Simulation summary

Formula, Space group, System, Method, Remark, Result, measured
CrFeB4, P6/mmm, -, HSEsol, doubtful: it relaxed to a cell whose proportions differ from the given one's by over 8%, density of states within about 0.4 eV of the Fermi energy 0.194 states/eV per atom; spin polarization around the Fermi energy -9.44 %; largest single-site spin moment (m_max) 3.399 μ_B, -
AgRbCs₂F₆, Fm3̄m, -, SevenNet-0 (machine-learned potential), -, ΔEf -2.10 eV atom⁻¹, -
SnPbO₃, C2/m, +1.5% (001) biaxial strain, LAK, "doubtful: the k-points may have missed a band edge, or a crossing of bands", calculated electronic band gap 2.64 eV, "unstrained SnPbO3 (Fd-3m): band gap = 2.8 eV (powder, UV-vis diffuse reflectance)"
HgPb₂S₃, I4/mmm, -, SCAN, -, calculated electronic band gap 0.00 eV, -
HgEu, Pm3̄m, Pnma symmetry before optimization, mBEEF, doubtful: it includes the strain energy of another functional's geometry, ΔEf -0.64 eV atom⁻¹, -
ZnCu₂SiS₃Te, Amm2, "Cm configuration, 42% heteroatomic pairs", vdW-DF2, doubtful: it includes the strain energy of another functional's geometry, relative energy taking the Cm atomic ordering with 50% unlike-species pairs as zero 12.29 meV per atom, -
Pt₃Nb₂S₄Se₆, P3m1, fixed V₂Pt₃S₄Se₆ cell, rev-vdW-DF2, -, mean distance to the closest neighbouring atom 2.503 Å; average distance from the Nb site to its 6 nearest neighbors 2.551 Å, -
HgCu₂SiSe₂Te₂, C2, -, GGA-PBEsol, -, total-energy difference E − E(ordered Fmm2) 20.27 meV per atom, -
YGe₃, Cmcm, -1% (100) biaxial strain, HSE12s, -, density of states within about 0.2 eV of the Fermi energy 0.308 states/eV per atom, -
Sc₅SbBi₄, Immm, -, PET-OMat-S (machine-learned potential), without LO-TO splitting, highest Γ-point phonon frequency 196 1/cm, -
Sc₂Ba₂O₅, P4/mmm, -, HSE, -, calculated electronic band gap 2.98 eV, -
Ni₂PdTiGe₂, P4mm, -, HSE, without LO-TO splitting, highest Γ-point phonon frequency 301 1/cm, -
Pt₇Ge, Fm3̄m, -, WC, -, V/N 15.1 Å³/atom, -
TaZrScO₆, P4₂nm, at a pressure of 5 GPa, HSE, -, calculated electronic band gap 4.67 eV, -
GaHg₂RbTe₄, I222, fixed RbHg₂InTe₄ cell, HSE, doubtful, hole effective mass (harmonic mean over directions) 1.360 m_0, -
Al₂PtNiCo₃Ti₃, Cm, "-3.6% [010] uniaxial strain, lateral dimensions fixed", GGA-PBEsol, -, calculated electronic band gap 0.00 eV, -